Calculated properties

In the lab, CuGaSe2 (chalcopyrite, I-42d) at ambient pressure shows a band gap of 1.68 eV.
Q: What does HSE give for chalcopyrite CuGaSe2 (at 1 gigapascals)?
A: The calculated minimum direct energy gap is 1.215 eV.

Measurements on unstrained IrMn (P4/mmm) find a = 2.726, c = 3.643 Å (diffraction).
Q: What does GGA-PBE give for L10 IrMn (P4/mmm, no. 123) (-1.2% isotropic strain within the (110) plane)?
A: The a is 2.705 Å, the c lattice constant is 3.567 Å, the theoretical density is 15.72 g/cm3, the average nearest-neighbor distance is 2.601 Å, the minimum first-shell distance around Mn is 2.601 Å and the longest center-to-vertex distance in the Mn coordination polyhedron is 2.705 Å.

Task: estimate the r²SCAN result for hexagonal SbAgSn2Al2 (P-6m2, no. 187) (remark: doubtful).
Answer: density of states within about 0.2 eV of the Fermi energy 0.329 states/eV per atom

Q: What does HSE06@PBE give for Na2ZnSnO4 (C2221) (on the lattice of Na2ZnGeO4)?
A: The calculated band gap Eg is 3.60 eV.

Task: estimate the r²SCAN result for hexagonal BaAlGe (P-6m2, no. 187).
Answer: density of states within about 0.2 eV of the Fermi energy 0.479 states/eV per atom and average band velocity magnitude at EF 4.857 10⁵ m/s

As measured, LiInTe2 (chalcopyrite, I-42d) has a band gap of 1.46 eV.
Task: estimate the GW (G0W0@PBE) result for tetragonal LiInTe2 (I4/mcm, no. 140).
Answer: calculated minimum direct energy gap 1.217 eV

Task: estimate the GGA-PBE result for tetragonal Be3CdO4 (I-42m, no. 121).
Answer: heat of formation -2.09 eV atom⁻¹

Task: estimate the GGA-PBEsol result for NbW5 (Cmmm) (at 3 GPa).
Answer: mean atomic volume 15.8 Å³ per atom

Task: estimate the LDA result for hexagonal NbMoS4 (P-6m2, no. 187) (+3% isotropic strain within the (0001) plane).
Answer: mean atomic volume 18.4 Å³ per atom

Q: What does r²SCAN+rVV10 give for trigonal GaAl2B3N6 (P3m1, no. 156) (at 6 gigapascals) (remark: doubtful: the gap is so narrow that the bands may be crossed or inverted)?
A: The calculated minimum direct energy gap is 2.364 eV.

Task: estimate the GGA-PBE result for orthorhombic CuBiTeSe (Pmc21, no. 26) (+1% isotropic strain within the (100) plane).
Answer: mean atomic volume 29.7 Å³ per atom

Q: What does HSE06@PBE give for cubic Rb2AgInF6 (Fm-3m, no. 225) (lattice parameters set to Cs2AgInF6 values)?
A: The calculated band gap Eg is 3.71 eV.

Task: estimate the GGA-PBE result for monoclinic ordered Ta0.25Nb0.75S2 (P2/m, no. 10) (-1.5% isotropic strain within the (001) plane).
Answer: density of states within about 0.4 eV of the Fermi energy 0.552 states/eV per atom, energy difference ΔE with respect to the unstrained lattice 4.730 meV per atom and average in-plane stress (tensile positive) -2.551 GPa

Task: estimate the r²SCAN result for orthorhombic Sb2TiAlO6 (Pmm2, no. 25) (lattice parameters set to Sb2TiFeO6 values).
Answer: density of states within about 0.2 eV of the Fermi energy 0.135 states/eV per atom, spin polarization around the Fermi energy 76.01 % and largest atomic spin magnetic moment 0.687 μ_B

Task: estimate the GGA-PBEsol result for MgCdZnSe3 (P3m1).
Answer: electron band mass 0.09 mₑ

Q: What does SevenNet-0 (machine-learned potential) give for TiYO3 (P3m1) (remark: doubtful: it relaxed to a cell whose proportions differ from the given one's by over 8%)?
A: The heat of formation is -3.07 eV atom⁻¹.